Task: estimate the PET-MAD-S 1.6 (machine-learned potential) result for Li2Au2SeS (C2/m, No. 12).
Answer: V/N 24 A^3/atom

Q: What does r²SCAN+D3(BJ) give for C8H6N2S6 (P21/c, No. 14) (under 1 GPa)?
A: The V/N is 13 A^3/atom.
In experiments on C8H6N2S6 (P21/c) at ambient pressure, the volume is 13.60 Å³/atom (150 K, diffraction).